Within r²SCAN+D3(BJ), monoclinic HfVPt₂Se₈ (space group P2/m) (NSP calculation) is found to have a volume per atom of 22 Å^3/atom. In experiments on CaAuIn (Pnma) at ambient pressure, the volume is 23.72 Å³/atom (diffraction). Within DFT-r2SCAN, orthorhombic CaAuIn (space group Pnma) (pressure: 4 GPa) is found to have a volume per atom of 23 Å^3/atom. orthorhombic Sn₃N₄ (tritin tetranitride) (space group Pnma) was studied in DFT-HSE06, where its volume per atom equals 13 Å^3/atom. Cu2SiSe3 (space group Cc) (-2.4% biaxial strain in the (010) plane) was studied in PET-OMat-S (machine-learned potential), where its volume per atom equals 21 Å^3/atom. Within SevenNet-0 (machine-learned potential), monoclinic MnRh₂Pd₆ (space group C2/m) (remark: not the ground state) is found to have a volume per atom of 15 Å^3/atom. Within SOGGA, orthorhombic V₄Pd₃Pt (space group Fmm2) is found to have a volume per atom of 14 Å^3/atom. tetragonal PtFe₆Ni₇ (space group P4/mmm) (pressure: 1.5 GPa) was studied in DFT-r2SCAN, where its volume per atom equals 11 Å^3/atom. Within SevenNet-0 (machine-learned potential), tetragonal Fe₇Au₉ (space group I4/mmm) (remark: not the ground state) is found to have a volume per atom of 16 Å^3/atom. orthorhombic Ru₂Pd₃Pt₃ (space group C222) was studied in HISS, where its volume per atom equals 14 Å^3/atom. Ru4Co2MnNi (space group Amm2) was studied in DFT-r2SCAN (remark: doubtful), where its volume per atom equals 12 Å^3/atom. orthorhombic Ga₆AsP₅ (space group C222) (under uniaxial strain of +1.6% in the [010] direction) was studied in GFN1-xTB (tight binding), where its volume per atom equals 23 Å^3/atom. tetragonal YPdAl₅ (space group P4/mmm) (under uniaxial strain of -1% in the [100] direction) was studied in DFT-PBEsol, where its volume per atom equals 18 Å^3/atom. Within DFT-r2SCAN, rhombohedral SrLi₂Au₂Al₂ (space group R-3m) is found to have a volume per atom of 21 Å^3/atom. tetragonal HfTe (space group P4/nmm) (+2.4% equibiaxial strain in (001)) was studied in rVV10, where its volume per atom equals 27 Å^3/atom. In experiments on AuAl2 (Fm-3m), the volume is 18.00 Å³/atom (diffraction). purple plague (gold dialuminide) (space group Fm-3m) was studied in EAM (force field), where its volume per atom equals 20 Å^3/atom. In experiments on CuSnF6 (R-3), the volume is 13.12 Å³/atom (diffraction). trigonal CuSnF₆ (space group P-31c) was studied in DFT-PBEsol, where its volume per atom equals 13 Å^3/atom. monoclinic Mn₂Fe₂Pt₄Ni₅ (space group Cm) was studied in DFT-PBEsol, where its volume per atom equals 12 Å^3/atom. hexagonal Ba₂TlPCl₂ (space group P-6m2) (under uniaxial strain of -0.75% in the [1-100] direction) was studied in DFT-PBEsol, where its volume per atom equals 33 Å^3/atom. tetragonal ScRuSn₅ (space group P4/mmm) was studied in rMS-RPBEl, where its volume per atom equals 23 Å^3/atom. Measurements on Zr3N4 (I-43d) find a volume of 10.94 Å³/atom (diffraction). Within DFT-r2SCAN, c-Zr3N4 (space group I-43d) is found to have a volume per atom of 11 Å^3/atom. Within MACE-MPA-0 (machine-learned potential), tetragonal UNi₅Al₂ (space group I4/mmm) is found to have a volume per atom of 13 Å^3/atom. Experimentally, unstrained ZrPo (P63/mmc) has a volume of 24.30 Å³/atom (diffraction). Within PET-MAD-S 1.6 (machine-learned potential), hexagonal ZrPo (space group P6₃/mmc) (under uniaxial strain of +1% in the [1-100] direction) is found to have a volume per atom of 26 Å^3/atom. Within DFT-r2SCAN, Ca2PdCuP2 (space group P-6m2) is found to have a volume per atom of 19 Å^3/atom. In the lab, TiO2 (P42/mnm) shows a volume of 10.41 Å³/atom (diffraction). TiO2 (space group R3m) was studied in vdW-DF-cx, where its volume per atom equals 11 Å^3/atom. monoclinic Ca₂Co₃PdGe₂P₂ (space group C2) was studied in PET-OMat-S (machine-learned potential), where its volume per atom equals 16 Å^3/atom. Within DFT-r2SCAN, orthorhombic Cs₄Ca₄AsPSb₂ (space group Aem2) (pressure: 4.5 GPa) is found to have a volume per atom of 34 Å^3/atom. SnGe5 (space group Cm) (at 0.5 GPa) was studied in DFT-PBEsol, where its volume per atom equals 25 Å^3/atom. Within DFT-PBEsol, tetragonal CrPt₅ (space group P4/mmm) is found to have a volume per atom of 14 Å^3/atom. hexagonal ScLiO₂ (space group P6₃/mmc) was studied in AM05, where its volume per atom equals 13 Å^3/atom. tetragonal WCo₂Pt (space group I-4m2) (NSP calculation) was studied in DFT-PBEsol, where its volume per atom equals 13 Å^3/atom. Sn4PbGe3Se2Te6 (space group Pm) was studied in PET-OMAD-S (machine-learned potential), where its volume per atom equals 28 Å^3/atom. orthorhombic VNO₂F₆ (space group Cmmm) was studied in HSE06+D3, where its volume per atom equals 13 Å^3/atom.